Calculated properties

| Crystal | Space group | System | Method | Remark | Result | measured |
|---|---|---|---|---|---|---|
| rock-salt indium mononitride | Fm-3m, no. 225 | - | GGA-PBEsol | - | crystallographic density D_x 8.523 g/cc; mean nearest-neighbour (NN) spacing 2.324 Å; unit-cell edge length a 4.648 Å; mean N-site bond distance (CN = 6) 2.324 Å | InN (wurtzite, P63mc): density = 6810 kg/m³ (300 K) |
| calcium hexafluoroplumbate(IV) | Fm-3m, no. 225 | - | vdW-DF-C09 | - | average volume per atom 20.0 Å^3/atom | - |
| GaAl2NSb2 | Cm | - | GGA-PBEsol | - | average volume per atom 21.0 Å^3/atom | - |
| L11 PtCu | R-3m | at 10 GPa | r²SCAN | - | average Fermi velocity 8.297 10⁵ m/s; isotropically averaged Drude plasma energy 7.404 eV; intraband plasma energy for polarisation parallel to the basal plane 8.286 eV; orientation-averaged ρλ product 7.969 10⁻¹⁶ Ω m²; ab-plane ρ × λ 6.466 10⁻¹⁶ Ω m²; ρ_0λ along c 14.89 10⁻¹⁶ Ω m² | - |
| cubic titanium(IV) carbide | - | at 3 GPa | MACE-MPA-0 (machine-learned potential) | without LO-TO splitting | highest phonon wavenumber at q = 0 (without LO–TO splitting) 473 cm-1 | - |
| B2 nickel monoaluminide | - | - | GGA-PBEsol | - | density of states within about 0.2 eV of the Fermi energy 0.410 states/eV per atom; average Fermi velocity 7.077 10⁵ m/s; shear modulus (VRH average) 79.35 GPa; E_VRH 206.6 GPa; second-order elastic constant C11 224.8 GPa; second-order elastic constant C12 147.8 GPa | shear modulus = 71.5 GPa (polycrystal, 295 K), Young's modulus = 193 GPa (polycrystal, 295 K), C11 = 212 GPa, C12 = 135.4 GPa (single crystal) |
| L10 ZnPt | P4/mmm, no. 123 | - | PET-MAD-S 1.6 (machine-learned potential) | - | shear modulus (VRH average) 64.94 GPa; E_VRH 173.8 GPa; second-order elastic constant C11 292.9 GPa; second-order elastic constant C12 103.3 GPa; second-order elastic constant C13 161.6 GPa; second-order elastic constant C33 188.8 GPa | - |
| TiLu3H8 | Pm-3m, no. 221 | - | GGA-PBEsol | - | average volume per atom 9.3 Å^3/atom | - |
| Cd2STe | P3m1, no. 156 | - | PET-OMAD-S (machine-learned potential) | - | frequency of the lowest Γ-point optical mode (negative values denote imaginary frequencies) 28.04 cm-1 | - |
| B1 barium monotelluride | - | (001)-plane biaxial strain: -1% | revPBE | doubtful | electron band mass 0.27 m_0 | - |
| ZrInN2 | P4/mmm | 1 + 1 superlattice | r²SCAN | - | formation energy -0.76 eV/atom | - |
| rock-salt tin monoarsenide | - | - | r²SCAN | - | average volume per atom 23.7 Å^3/atom | - |
| ditantalum silicide | I4/mcm, no. 140 | - | PET-OMAD-S (machine-learned potential) | - | average volume per atom 15.8 Å^3/atom | - |
| rock-salt sodium bromide | Fm-3m, no. 225 | - | PET-MAD-S 1.6 (machine-learned potential) | - | average volume per atom 26.3 Å^3/atom | volume = 26.64 Å³/atom (diffraction) |
| NaCl-type hafnium(IV) carbide | - | at 4 GPa | PET-OMAD-S (machine-learned potential) | - | average volume per atom 12.0 Å^3/atom | - |
| Ga2S3 | R-3c | - | GGA-PBEsol | - | crystallographic density D_x 4.362 g/cc; unit-cell edge length a 6.124 Å; unit-cell parameter c 16.57 Å; mean Ga-site bond distance (CN = 6) 2.455 Å | Ga2S3 (β): density = 3.63 g/cm³ (300 K) |
| SbAuPdSn | P3m1, no. 156 | - | GGA-PBE | - | average volume per atom 22.8 Å^3/atom | - |
| reidite (ZrSiO4) | I41/a | - | PET-OMAD-S (machine-learned potential) | without LO-TO splitting | highest phonon wavenumber at q = 0 (without LO–TO splitting) 867 cm-1 | highest zone-centre phonon = 887 cm⁻¹ (298 K, Raman) |
| ε-hafnium(II) hydride | I4/mmm, no. 139 | (001) biaxial strain, ε_∥ = +1.6%, ε_⊥ = 0 | GGA-PBEsol | - | density of states within about 0.2 eV of the Fermi energy 0.163 states/eV per atom; average Fermi velocity 5.151 10⁵ m/s; isotropically averaged Drude plasma energy 3.976 eV; intraband plasma energy for polarisation parallel to the basal plane 3.946 eV; ω_p ∥ c 4.036 eV; orientation-averaged ρλ product 19.47 10⁻¹⁶ Ω m² | - |
| L12 zirconium trialuminide | Pm-3m, no. 221 | - | EAM (force field) | - | ΔH_mix from the Fm-3m end members Zr and Al 83.21 meV atom⁻¹ | - |
| HfSiC2 | P3m1, no. 156 | - | GGA-PBEsol | - | calculated VBM–CBM gap 1.20 eV | - |
| rock-salt BaSe | Fm-3m | - | SCAN | - | orientationally averaged effective hole mass (harmonic average) 0.483 m_0 | - |
| AlAg | P-3m1, no. 164 | - | GGA-PBEsol | - | average Fermi velocity 8.565 10⁵ m/s | - |
| B1 lithium chloride | - | at 5 GPa | PET-OMAD-S (machine-learned potential) | without LO-TO splitting | highest phonon wavenumber at q = 0 (without LO–TO splitting) 273 cm-1 | LiCl (Fm-3m): highest zone-centre phonon = 201 cm⁻¹ (film, far-infrared transmission) |